TaNbO<sub>5</sub> (Pmm2, no. 25)
functional: GGA-PBEsol
conduction-band effective mass: 0.61 m_0

lead zirconium oxide (P4mm, no. 99), (001) in-plane biaxial strain of -2%
functional: r²SCAN+rVV10
conduction-band effective mass: 0.33 m_0

lithium aluminum sulfide (LiAlS2) (R3m), on the lattice of LiAlSe2
functional: LAK
conduction-band effective mass: 0.30 m_0

Al6PAs3Sb2 (Cm)
functional: GGA-PBE
conduction-band effective mass: 0.36 m_0

InScGaAlO6 (R3), +1.5% uniaxial strain along [0001]
functional: GGA-PBEsol
conduction-band effective mass: 0.34 m_0

anatase TiO2 (I41/amd), +0.5% biaxial strain in the (110) plane
functional: GGA-PBEsol
conduction-band effective mass: 0.57 m_0
measured: unstrained TiO2 (anatase, I41/amd): electron mass 1 m_e (smallest effective mass, slightly oxygen-deficient)

GaB<sub>2</sub>Sb<sub>3</sub> (Cc, no. 9)
functional: PBEsol+D3(BJ)
conduction-band effective mass: 0.28 m_0

LiAgF<sub>4</sub> (P2<sub>1</sub>/c, no. 14), P = 5 GPa
functional: PBE+D3
remark: doubtful
conduction-band effective mass: 5.01 m_0

Na3VO4 (I-42m)
functional: GGA-PBE
conduction-band effective mass: 2.33 m_0

tin(II) sulfide (Cmce, no. 64)
functional: rev-vdW-DF2
conduction-band effective mass: 0.29 m_0
measured: SnS (orthorhombic, Pnma): electron mass 0.45 m_e (density-of-states)

hexagonal diamond elemental silicon (P6<sub>3</sub>/mmc, no. 194), (10-10) in-plane biaxial strain of -1%
functional: SCC-DFTB (tight binding)
conduction-band effective mass: 0.12 m_0
measured: unstrained Si (Fd-3m): electron mass 0.26 mₑ (a conductivity mass)

Na2BiSbO6 (R3)
functional: LDA
conduction-band effective mass: 0.69 m_0

LaTiNO2 (Pmma)
functional: r²SCAN
conduction-band effective mass: 0.50 m_0

W4SeS7 (Cm)
functional: PBE+D3(BJ)
remark: doubtful
conduction-band effective mass: 0.50 m_0

Al<sub>3</sub>P<sub>2</sub>As (Imm2, no. 44)
functional: r²SCAN
remark: doubtful
conduction-band effective mass: 0.32 m_0

orthorhombic LuYAl2O6 (Imm2)
functional: r²SCAN+D3(BJ)
conduction-band effective mass: 0.80 m_0